1. monoclinic ordered W$_{0.75}$Mo$_{0.25}$Si$_{2}$ (space group P2/m): AM05 DOS near E$_{F}$ (about ±0.4 eV) 0.120 states/eV per atom
2. ordered W$_{0.5}$Mo$_{0.5}$S$_{2}$, nanosheet: HSEsol VBM depth below vacuum 6.30 eV
3. ε-Cu$_{3}$Sb(100) slab, 6.4 Å thick film: r²SCAN electron work function 4.55 eV
4. AlNbO4 (space group Pbcn): r2SCAN+rVV10 lowest q = 0 optical phonon frequency ν$_{opt}$ (minus sign if imaginary) 95.68 cm-1
5. Ge2Sb2Te5 (space group Cm), (010) surface, 6.0 Å film: r²SCAN E$_{surf}$ 0.11 J/m2
6. HfZrO4 (space group P21/m), (010) surface, 7.2 Å film: HSE06@PBE VBM depth below vacuum 7.15 eV
7. monoclinic Li$_{2}$Mn$_{3}$NbO$_{8}$ (space group C2/m), magnesium substituting for manganese (site 2 of 2), 1 in every 6 substituted: PW91+U (remark: doubtful: the moment doesn't fit the electron count, so bands are partly filled on this k-mesh) net spin magnetisation per cell 11.29 μB, maximum atom-resolved spin moment 3.730 μB
8. orthorhombic Al$_{4}$IrNiPtRu (space group Pmmm): PET-OMat-S (machine-learned potential) formation energy from the elements -0.84 eV/atom
9. diamond cubic Si: revPBE volume 20.8 Å³ per atom; vs experiment: volume = 20.02 Å³/atom (300 K, diffraction)
10. SiGe (space group Amm2), (010) surface, 13.9 Å film, hydrogen-capped: HSE VBM depth below vacuum 4.78 eV
11. tetragonal BrCaPSr(110) slab (space group P4/mmm), 12.3 Å thick film: GGA-PBEsol average nearest-neighbor distance 2.923 Å, height difference between the highest and lowest nuclei in the film 9.368 Å, shortest nearest-neighbor distance 2.922 Å
12. CsGaS$_{2}$-mC16(100) slab, 10.7 Å thick film: HSE CBM depth below vacuum 2.21 eV
13. trigonal ordered WSe$_{1.25}$Te$_{0.75}$ (space group P3m1), iodine substituting for selenium (site 3 of 5), dopant: I, 6.67%: GGA-PBEsol calculated HOMO-LUMO gap 0.000 eV
14. Sc3AlN4 (space group Pm-3m): GGA-PBEsol calculated VBM–CBM gap 0.30 eV
15. trigonal SSeZr (space group P3m1), nanosheet, 5 layers thick: PBE+D3(BJ) (remark: doubtful) CBM depth below vacuum 5.33 eV
16. monoclinic ordered Mg$_{0.75}$Zn$_{0.25}$O (space group C2/m): SevenNet-l3i5 (machine-learned potential) volume 9.8 Å³ per atom
17. ZrOS (space group P213), (001) surface, 5.6 Å film: DFT-LDA VBM depth below vacuum 5.64 eV
18. monoclinic Nb$_{2}$S$_{5}$Se$_{2}$TeW$_{2}$ (space group Pm): GFN1-xTB (tight binding) (remark: doubtful: it relaxed to a cell whose proportions differ from the given one's by over 8%) bulk modulus B 66 GPa
19. ferroelectric LiNbO$_{3}$ (space group R3c): HSE06@PBE calculated VBM–CBM gap 5.46 eV; vs experiment: band gap = 4.2 eV (trigonal, single crystal)
20. In3GaN4 (space group Pm), Mg substituting for Ga, 1 in 4: PBE+D3 calculated maximum bandgap in the neighbourhood of the Fermi energy 0.331 eV, calculated HOMO-LUMO gap 0.000 eV
21. monoclinic MnNiP$_{2}$S$_{6}$ (space group C2), nanosheet, 2 layers thick: rev-vdW-DF2 cleavage energy E$_{cl}$ 0.31 J/m2
22. rhombohedral Fe$_{2}$O$_{3}$ (space group R$\bar{3}$c): GGA-PBE cell parameter a 4.772 Å, cell parameter along the c axis 13.31 Å, D$_{calc}$ 6.061 g/cm³, average nearest-neighbor distance 1.895 Å, shortest nearest-neighbor distance 1.895 Å; vs experiment: a = 5.034, c = 13.744 Å (powder XRD), density = 5.2749 g/cm³ (rhombohedral, 300 K)
23. Pt2Mo-type VNi2 (space group Immm), (001) surface, 11.3 Å film: GGA-PBEsol average nearest-neighbor distance 2.474 Å, height difference between the highest and lowest nuclei in the film 9.903 Å, shortest nearest-neighbor distance 2.471 Å
24. rhombohedral ordered ZnS$_{0.6}$Se$_{0.4}$(11$\bar{2}$0) slab (space group R3m), 3.9 Å thick film: DFT-LDA (remark: doubtful: it includes the strain energy of another functional's geometry) E$_{surf}$ 0.58 J/m2
25. trigonal HgS$_{3}$SeZn$_{3}$ (space group P3m1), gallium substituting for mercury, 1 in every 4 substituted: PBE+D3(BJ) calculated maximum bandgap in the neighbourhood of the Fermi energy 0.376 eV, calculated HOMO-LUMO gap 0.000 eV
26. W2Te3S (space group Cm): HSE06@PBE calculated VBM–CBM gap 1.24 eV
27. lonsdaleite-type Sn: GGA-PBEsol volume 34.7 Å³ per atom; vs experiment: Sn (I41/amd): volume = 27.06 Å³/atom (298 K, diffraction)
28. tetragonal O$_{2}$Zr(100) slab, 7.2 Å thick film: GGA-PBEsol E$_{surf}$ 1.11 J/m2; vs experiment: O2Zr (tetragonal, P42/nmc): mean surface energy = 0.9 J/m² (nanostructure, surface enthalpy, nanocrystalline samples, area from XRD crystallite size, oxide melt solution calorimetry)
29. monoclinic As$_{2}$Ga$_{3}$In$_{2}$N$_{3}$ (space group C2): PET-MAD-S 1.6 (machine-learned potential) formation energy from the elements -0.26 eV/atom
30. orthorhombic BaO$_{6}$SrZr$_{2}$ (space group Imm2): GGA-PBE (remark: doubtful: it includes the strain energy of another functional's geometry) excess enthalpy over a mechanical mixture of Imma SrZrO$_{3}$ and Imma BaZrO$_{3}$ 8.978 meV atom⁻¹
31. WSiGe (space group Pmmn): PET-OMat-S (machine-learned potential) VRH shear modulus G 136.5 GPa, modulus of elasticity (Hill average) 329.1 GPa, Hill-averaged Poisson ratio 0.205, longitudinal acoustic velocity (polycrystalline average) 5.830 km/s, transverse acoustic velocity v$_{T}$ in polycrystalline form 3.551 km/s, θ$_{D}$ from the mean sound velocity 478.4 K
32. trigonal Ga$_{3}$InSSe$_{3}$ (space group P3m1), neutral selenium-site vacancy (site 3 of 3), relative to the pure elements, supercell of 32 atoms: MACE-MPA-0+D3(BJ) (machine-learned potential) E$_{form}$ 2.94 eV